| Crystal | Symmetry | Case | Method | Calculated energy gap [eV] | experimental value |
|---|---|---|---|---|---|
| intermetallic CaTiIrAl | F-43m, cubic | - | HSE12s | 1.24 | - |
| intermetallic Zr3In2Ga | P4/mmm, tetragonal | - | HSE06 | 0.00 | - |
| ordered In0.5Ga0.5As0.25Sb0.75 | R-3m, rhombohedral | uniaxial strain ε = -2.25% along [0001] | HSE06 | 0.00 | - |
| Sc4RhCo2Mg | R-3m | - | HSE06 | 0.00 | - |
| α-CF4 | C2/c | at 8 GPa | LDA | 10.02 | - |
| Cs2NaMnClF5 | I4mm | - | PBEsol | 0.91 | - |
| Pb3In2Zn2P4 | P-3m1 | - | HSE06 | 0.00 | - |
| RuPd8 | I4/mmm | - | PBEsol+DMFT | 0.00 | - |
| intermetallic CdAg3 | P63/mmc, hexagonal | - | HSE06 | 0.00 | - |
| scandium titanium nitride Sc2TiN3 | Cmmm, orthorhombic | - | LDA | 0.00 | - |
| intermetallic Ni2Ag2Sn3 | Amm2, orthorhombic | - | HSE03 | 0.00 | - |
| intermetallic MgZrPdZn | F-43m, cubic | - | PBEsol+DMFT | 0.00 | - |
| MoPtSe2Te2 | Cm | - | HSE06 | 0.00 | - |
| scandium titanium arsenide Sc2TiAs3 | I4/mmm, tetragonal | - | HSE06 | 0.00 | - |
| intermetallic Au3Ni4In2 | C2/m, monoclinic | -2% (001) biaxial strain | HSE03+SOC | 0.00 | - |
| intermetallic CoPt12Ni3 | P4/mmm, tetragonal | - | SOGGA | 0.00 | - |
| Cs2NiO6Te | P-3m1, trigonal | at 4 GPa | PBEsol | 1.37 | - |
| Ca2AlNS2 | Cmc21 | - | HSE06 | 4.05 | - |
| C6H8Al2O4 | P-1 | +1% uniaxial strain along [001] | rVV10 | 2.78 | - |
| Mn2N | P-31m | spins up-up-down | HSE06 | 0.00 | - |
| intermetallic FeCo3Pt | P21/m, monoclinic | -0.75% (001) biaxial strain | HSE06 | 0.00 | - |
| intermetallic Hf5Al4 | P63/mcm, hexagonal | - | MVS | 0.00 | - |
| In2Al3P5 | R3m | +2% biaxial strain in the (0001) plane | B3LYP | 2.54 | - |
| C5H5Br2N | Pca21 | at 3 GPa | GW (G0W0 from r²SCAN) | 4.71 | - |
| tetragonal InTe | - | +2.4% uniaxial deformation along [001], cell otherwise fixed | HSE06 | 0.39 | unstrained InTe (tetragonal TlSe-type, I4/mcm): band gap 0.4 eV (77 K, scanning tunnelling spectroscopy) |
| Au2Co2O6Te | C2/m, monoclinic | - | HSE06 | 1.19 | - |
| hafnium silver silicide HfAgSi2 | P4/nmm, tetragonal | - | HSE06 | 0.00 | - |
| strontium lead molybdenum oxide SrPbMo2O8 | I-4, tetragonal | - | DD-RSH-CAM | 5.41 | - |
| Bi4S4Si | Cc, monoclinic | - | HSE06 | 0.00 | - |
| ordered In0.25Ga0.75P0.5Sb0.5 | Cmm2, orthorhombic | uniaxial strain ε = +1.5% along [100] | PBEsol | 0.00 | - |
| intermetallic CaLaCd | I4mm, tetragonal | - | LDA | 0.00 | - |
| strontium manganese bismuth oxide Sr3MnBi2O9 | P-3m1, trigonal | - | HSEsol | 0.00 | - |